DFT results

We ran DFT-r2SCAN on an orthorhombic CuZrGe(1 0 1) slab (No. 62) and found that its surface energy σ is 1.8 J/m2.
We ran r2SCAN+U on triclinic Sr4Ca3Co4SnP8O32 (No. 1) and found that its shear modulus G is 27 GPa and its E is 73 GPa.
As measured, TiTe2 (P-3m1) has a volume of 26.76 Å³/atom (diffraction). We ran optB88-vdW on CdI2-type titanium(IV) telluride and found that its mean atomic volume is 27 Å3/atom.
In the lab, Ag2Se (P212121) shows a formation enthalpy of -37.67 kJ/mol. We ran r2SCAN+rVV10 on Ag2Se (Pnma) and found that its E_f is -0.1 eV atom⁻¹.
We ran DFT-r2SCAN on monoclinic SnLa16Si23O72 (No. 8) and found that its E_f is -3.3 eV atom⁻¹.
We ran r2SCAN+U on tetragonal NiMgO2 (No. 123) and found that its E_f is -2.2 eV atom⁻¹.
When monoclinic ZnRbBr3 (No. 15) is calculated with r2SCAN+rVV10, the mean atomic volume is 32 Å3/atom.
When the neutral O vacancy (V_O) in monoclinic TaRuO4 (No. 12) (in the oxygen-rich limit) is calculated with DFT-r2SCAN, the E_f is 4.3 eV.
When a neutral N vacancy in Zr2CdN (P63/mmc) is calculated with DFT-r2SCAN, the ΔM_tot per vacancy is 0.00 Bohr magnetons.
When BaAg2MnV2O8 (P-3) is calculated with r2SCAN+U, the bulk modulus B0 is 88 GPa.
When Si (Fd-3m) is measured, the smallest direct gap is 3.35 eV (298 K, unstrained, E0' transition at zone centre). We ran r2SCAN+rVV10 on diamond cubic elemental silicon (No. 227) and found that its calculated smallest direct gap is 2.73 eV.
We ran DFT-r2SCAN on trigonal Ru2MgO6 (No. 162) and found that its mean atomic volume is 11 Å3/atom.
We ran r2SCAN+U on the neutral vanadium vacancy (Vac_V) in monoclinic V3GaO9 (No. 15) and found that its ΔM_tot per vacancy is 1 Bohr magnetons.
When La12Sn5Se28 (P1) is calculated with r2SCAN+rVV10, the volumetric mass density is 5.91 g/cm^3, the formation energy ΔEcp relative to the most competing phases is 22 meV atom⁻¹ and the E_coh is 4.92 eV atom⁻¹.
When a tetragonal Al2SeS2(3 1 0) slab (No. 109) is calculated with DFT-r2SCAN, the surface energy σ is 0.5 J/m2.
We ran r2SCAN+U on the neutral Ni vacancy (V_Ni) in trigonal Ti4Ni15O24 (No. 164) and found that its ΔM_tot per vacancy is 0.00 Bohr magnetons.
When monoclinic Zn5Cu6Ge (No. 10) is calculated with r2SCAN+rVV10, the elongation ratio of the Wulff shape is 1.06, the degree of flatness of the equilibrium particle shape is 1.01, the area fraction of the dominant facet family in the Wulff shape is 24 %, the area-weighted mean surface energy from the Wulff construction is 1.337 J/m2, the E_f of a 5 nm nanoparticle is 0.078 eV atom⁻¹ and the sphericity (Wulff construction) is 0.92.
When tetragonal ZnNiZr4 (No. 97) is calculated with DFT-r2SCAN, the volumetric mass density is 7.08 g/cm^3, the formation energy ΔEcp relative to the most competing phases is 41 meV atom⁻¹, the E_coh is 5.03 eV atom⁻¹ and the Fermi-level density of states is 1.14 per eV per atom.
When a ThCr2Si2-type Co2SmSi2(1 0 3) slab (nonmagnetic calculation) is calculated with DFT-PBEsol, the surface energy σ is 1.9 J/m2.
We ran DFT-r2SCAN on orthorhombic In2PtSr (No. 63) and found that its shear modulus G is 30 GPa and its E is 77 GPa.
We ran DFT-r2SCAN on tetragonal Ta4GeB (No. 125) and found that its mean atomic volume is 15 Å3/atom.
When ScN (rock-salt, Fm-3m) is measured, the smallest direct gap is 2.1 eV. We ran r2SCAN+rVV10 on rock salt scandium(III) nitride (nonmagnetic calculation) and found that its calculated smallest direct gap is 1.26 eV.
When a Zr2CSe MAX phase(0001) slab is calculated with RPA, on RPBE's structures, the ΔE_ads of CO at the RPA level is -2.31 eV.
When a hexagonal Zr2Sc3Si3(10-12) slab (No. 193) is calculated with DFT-r2SCAN, the WF is 3.8 eV.
When cubic Co4TaZr (No. 216) is calculated with DFT-r2SCAN, the shear modulus G is 80 GPa and the E is 212 GPa.
We ran DFT-r2SCAN on a monoclinic Ga3Ni2Sr3(1 0 0) slab (No. 12) (nonmagnetic calculation) and found that its surface energy σ is 0.6 J/m2.
When rhombohedral Al5La9S21 (No. 146) is calculated with DFT-HSE06, the mean atomic volume is 23 Å3/atom.
When ilmenite-type ZnTiO3 (R-3) (element: O) is calculated with DFT-r2SCAN, the average screening-induced shift of the oxygen 1s level is 1.21 eV.
We ran DFT-r2SCAN on tetragonal NbZr2Ge2 (No. 127) and found that its calculated Eg is 0.0 eV.
When the neutral vanadium vacancy (Vac_V) in orthorhombic VMgO3 (No. 63) is calculated with r2SCAN+U, the ΔM_tot per vacancy is 1 Bohr magnetons.
We ran DFT-r2SCAN on monoclinic ZnCd2Se3 (No. 9) and found that its optical dielectric constant calculated with r2SCAN is 6.55.
We ran r2SCAN+rVV10 on Dy3InSe2 (P-3m1) and found that its volumetric mass density is 8.40 g/cm^3, its formation energy ΔEcp relative to the most competing phases is 29 meV atom⁻¹ and its Fermi-level density of states is 0.46 per eV per atom.